Calculated properties

[GGA-PBEsol] lutetium titanium gallium nitride Lu₂Ti₄Ga₃N₃ (Cmcm): bulk modulus B = 147 GPa
[r2SCAN+rVV10 with HSE06 band edges] Hf(0001)/hexagonal GaN(0001)B, lattice match 3 (remark: this method failed a lab check: a barrier's change between two metals on one substrate): Ec − EF at the interface = 0.235 eV, EF − Ev at the interface = 2.96 eV
[r2SCAN+rVV10 with HSE06 band edges] TiW(100) [bcc (100)]/CaS(100) (remark: this method failed a lab check: a barrier's change between two metals on one substrate): Ec − EF at the interface = 0.290 eV, EF − Ev at the interface = 3.11 eV
[r2SCAN+rVV10] YF₃(010) on LiBr(110): work of separation per unit area = 0.435 J/m², shortest nearest-neighbor distance across the interface = 1.74 angstrom, interface dipole Δ = 0.0593 eV
[r²SCAN] ThTa3Ni2 (P6/mmm), (10-11) surface, no spin (remark: perhaps lowered by a distortion): specific surface energy = 2.1 J/m²
[r2SCAN+rVV10] V₂AlC(0001) on MgO(100) (remark: this method failed a lab check: work of separation): work of separation per unit area = 0.929 J/m²
[r2SCAN+rVV10] Zr₅Ge₃(101̄0) on ZnSe(110): shortest nearest-neighbor distance across the interface = 2.64 angstrom, interface dipole Δ = -0.761 eV
[r2SCAN+rVV10 with HSE06 band edges] Fm-3m SrF2(110) on R-3m SrCN2(01-12): VBM of SrF₂ relative to SrCN₂ = -4.81 eV, CBM of SrF₂ relative to SrCN₂ = -0.147 eV
[r²SCAN] ZnTe(001)–RuO₂ interface: interfacial energy = -0.472 J/m²
[r2SCAN+rVV10 with HSE06 band edges] KBr(100)/ε-GaSe(0001) stack: VBM of KBr relative to GaSe = -1.23 eV, CBM of KBr relative to GaSe = 2.51 eV
[r2SCAN+rVV10 with HSE06 band edges] rhombohedral Al₂O₃(0001)/Li₂O(111) stack: VBM of Al₂O₃ relative to Li₂O = -1.33 eV, CBM of Al₂O₃ relative to Li₂O = 0.202 eV
[r2SCAN+rVV10 with HSE06 band edges] SrCl₂(111)/Ca₂PI(0001) stack: VBM of SrCl₂ relative to Ca₂PI = -3.46 eV, CBM of SrCl₂ relative to Ca₂PI = 0.865 eV
[r2SCAN+rVV10] LiCl(100) on InSe(0001) (P6₃/mmc): work of separation per unit area = 0.231 J/m², shortest nearest-neighbor distance across the interface = 3.22 angstrom, interface dipole Δ = -0.0729 eV
[r2SCAN+rVV10] ScN(100) on LaP(100): work of separation per unit area = 0.681 J/m², shortest nearest-neighbor distance across the interface = 2.73 angstrom, interface dipole Δ = -0.245 eV
[r2SCAN+rVV10 with HSE06 band edges] WS₂(0001)/SbI₃(011̄2) stack: VBM of WS₂ relative to SbI₃ = 0.729 eV, CBM of WS₂ relative to SbI₃ = 0.0439 eV
[r2SCAN+rVV10 with HSE06 band edges] film of Ru(0001) on corundum-type Al₂O₃(112̄0): Ec − EF at the interface = 3.60 eV
[r2SCAN+rVV10] P63/mmc GaS(0001) on Fm-3m ZrO2(111), fit 2: work of separation per unit area = 0.279 J/m², shortest nearest-neighbor distance across the interface = 3.09 angstrom, interface dipole Δ = 0.0201 eV
[r²SCAN] CsBaZn[B(OH)4]F4 (I-4), (310) surface (remark: perhaps lowered by a distortion): specific surface energy = 0.3 J/m²
[r2SCAN+rVV10] Nb₂CS₂/monolayer ZrNCl: unrelaxed W_sep = 0.258 J/m², monolayer–substrate separation = 3.32 angstrom, contact work function = 5.67 eV, sheet-induced vacuum level shift = -0.0964 eV
[r2SCAN+rVV10 with HSE06 band edges] BaWO₄(001)/Sr₃Sn₂O₇(100) stack: VBM of BaWO₄ relative to Sr₃Sn₂O₇ = -1.21 eV, CBM of BaWO₄ relative to Sr₃Sn₂O₇ = 0.872 eV
[HSE06 + spin-orbit coupling] Al₀.₈₁₂₅Ga₀.₁₈₇₅As₀.₃₁₂₅P₀.₆₈₇₅/ZnSe₀.₇₅S₀.₂₅ interface (substrate: GaAs₀.₆₈₇₅P₀.₃₁₂₅(110)): VBM of Al0.8125Ga0.1875As0.3125P0.6875 relative to ZnSe0.75S0.25 = 0.477 eV, calculated band gap of Al₀.₈₁₂₅Ga₀.₁₈₇₅As₀.₃₁₂₅P₀.₆₈₇₅ = 2.05 eV, calculated band gap of ZnSe0.75S0.25 = 2.50 eV
[GGA-PBEsol] CoNi (Pmma): highest magnetic moment on any atom = 1.74 μB, spontaneous magnetization = 1.33 T, absolute value of the spin polarization at EF = 69 %, energy of the lowest non-ferromagnetic order relative to the ferromagnetic state = 75 meV per magnetic atom; vs expt.: CoNi (alloy, Fm-3m): saturation moment per atom 1.235 μB (magnetic induction); CoNi (Fm-3m): ordered moment 1.8 μB (for Co, neutron diffraction)
[r2SCAN+rVV10] C2/c BiVO4(010) on R-3c TeO3(01-12): work of separation per unit area = 1.92 J/m², shortest nearest-neighbor distance across the interface = 1.93 angstrom, interface dipole Δ = -1.97 eV
[r2SCAN+rVV10 with HSE06 band edges] YGe(111)/CaO(100) (remark: this method failed a lab check: a barrier's change between two metals on one substrate): Ec − EF at the interface = 1.81 eV, EF − Ev at the interface = 3.50 eV